Calculated properties

Q: What does r2SCAN+rVV10 give for BiIn2 in I4/mmm, #139?
A: The shortest In–In distance is 3.26 Å and the dNN(In–Bi) is 3.32 Å.

Q: What does r2SCAN shifted to the HSE06 gap give for PuAgF6 in R-3, #148?
A: The static refractive index n(0) is 1.95, the ε∞ is 3.80, the 589 nm refractive index is 2.98, the long-wavelength Δn is 0.134, the birefringence (λ = 589 nm) is 0.570 and the E_onset (direct absorption, α = 1/μm) is 2.13 eV.

Q: What does hybrid DFT (HSE06) give for AgH4F5 in I41/a, #88?
A: The calculated band-gap energy is 5.13 eV.

Q: What does DFT (r2SCAN) give for Mo2InCuO8 in C2/c, #15?
A: The elastic shear modulus is 47.9 GPa, the E-modulus is 128 GPa, the Poisson ratio is 0.34, the crystal density is 6.04 g/cm³, the modulus of hydrostatic compression is 129 GPa and the universal anisotropy index A^U is 0.84.

Q: What does DFT (r2SCAN) give for Al2Ru2LaB in P4/mmm, #123?
A: The formation enthalpy is -0.68 eV/atom.

Task: estimate the DFT (r2SCAN) result for La3Ag3Al8 in Immm.
Answer: DOS at the Fermi level 0.23 per eV per atom

Q: What does DFT (r2SCAN) give for Zn4Mg3Ca2 in C2/m, #12?
A: The interband ε2 at 3 eV is 6.4 and the interband ε2 at 5 eV is 2.7.

Task: estimate the DFT (r2SCAN) result for the 99Ru Mössbauer parameters of ZnCuRu2 in P4mm, #99.
Answer: site-averaged isomer shift δIS (rel. to Ru metal) -0.08 mm/s

Q: What does r2SCAN + SOC give for GaBO3 in Pnma?
A: The spin splitting ΔEVB is 0.00 meV, the valence-band linear Rashba/Dresselhaus spin-splitting coefficient is 0.00 eV Å, the energy separation of the spin-split conduction bands is 0.00 meV and the linear spin-splitting coefficient of the conduction band is 0.00 eV Å.

Q: What does r2SCAN+rVV10 give for CuKAsCl6 in C2, #5?
A: The m*h (∥ [101]) is 3.2 m_0, the hole effective mass along the b axis is 4.7 m_0 and the hole effective mass along a direction 2° from [10−1] is 18 m_0.

Q: What does DFT (r2SCAN) give for Ag2Pd2Sr5 in Cmce, #64?
A: The Sr-4d N(EF) per eV per Sr atom is 0.57, the Pd-4d N(EF) per eV per Pd atom is 0.095 and the Ag-4d N(EF) per eV per Ag atom is 0.019.

Q: What does DFT (r2SCAN) give for NiCrNb in Amm2, #38?
A: The avg. Bader charge (Nb) is 0.78 e, the avg. Bader charge (Cr) is 0.02 e and the avg. Bader charge (Ni) is -0.80 e.

Task: estimate the DFT (r2SCAN) result for Ti2Ir in I4/mmm.
Answer: elastic shear modulus 107 GPa, E-modulus 271 GPa, Poisson ratio 0.27, crystal density 10.5 g/cm³, modulus of hydrostatic compression 194 GPa and universal anisotropy index A^U 0.22

Task: estimate the DFT (r2SCAN) result for CrFe5Pt6 in Cmmm.
Answer: mean Bader basin volume V_Bader of Cr 9.8 Å³, mean Bader basin volume V_Bader of Fe 10.2 Å³ and mean Bader basin volume V_Bader of Pt 17.9 Å³

Task: estimate the r2SCAN+rVV10 result for C12H12NaO12Y in C2221.
Answer: valence band DOS mass 5.5 m_0, effective density of states in the valence band at room temperature 3.3e+20 per cm³ and ΔE(VB1–VB2) 0.27 eV

Q: What does DFT (r2SCAN) give for MnWNbTa in F-43m, #216?
A: The electronic density of states N(EF) with SO coupling is 0.46 per eV per atom and the E_coh with spin-orbit coupling is 6.15 eV/atom.

Task: estimate the r2SCAN+rVV10 result for Bi2Tl3SbTe6 in C2/m, #12.
Answer: electron density-of-states effective mass 0.14 m_0, conduction band effective density of states Nc at room temperature 1.2e+18 per cm³, ΔE to next CB 0.52 eV, effective mass (holes) 0.14 m_0, valence band DOS mass 0.14 m_0 and effective density of states in the valence band at room temperature 1.3e+18 per cm³

Q: What does hybrid DFT (HSE06) give for Ac2NCl3 in Ibam, #72?
A: The calculated minimum direct energy gap is 4.33 eV, the calculated fundamental gap including spin–orbit effects is 4.26 eV and the calculated smallest same-k valence-to-conduction gap with SOC is 4.28 eV.

Task: estimate the DFT (r2SCAN) result for CuIr4Y2P3 in P-4m2, #115.
Answer: bare plasma frequency ωpl 3.30 eV, √⟨v_F²⟩ 4.75 ×10⁵ m/s, ρλ 22.6 ×10⁻¹⁶ Ω m², plasma frequency along the direction where it is lowest 2.27 eV, ωp,max 3.71 eV and product of resistivity and electron mean free path along the most favourable axis 17.9 ×10⁻¹⁶ Ω m²

Task: estimate the hybrid DFT (HSE06) result for RaGdFe2O5 in P4/mmm.
Answer: calculated band-gap energy 1.49 eV

Q: What does r2SCAN+rVV10 give for BaAl2Se4 in I422?
A: The formation enthalpy is -1.51 eV/atom.

Task: estimate the DFT (r2SCAN) result for Al6ZnPd2 in C2/m, #12.
Answer: bare plasma frequency ωpl 5.09 eV, √⟨v_F²⟩ 7.22 ×10⁵ m/s, ρλ 14.9 ×10⁻¹⁶ Ω m², plasma frequency along the direction where it is lowest 4.70 eV, ωp,max 5.36 eV and product of resistivity and electron mean free path along the most favourable axis 13.3 ×10⁻¹⁶ Ω m²

Q: What does r2SCAN+U give for LuTiO3 in Pnma?
A: The magnetic moment is 0.20 μ_B/atom.

Q: What does r2SCAN+rVV10 give for C2H10Cl2N2 in P21/c, #14?
A: The V/N is 9.1 Å³/atom.
Measurements on it find a volume of 9.33 Å³/atom (100 K, diffraction).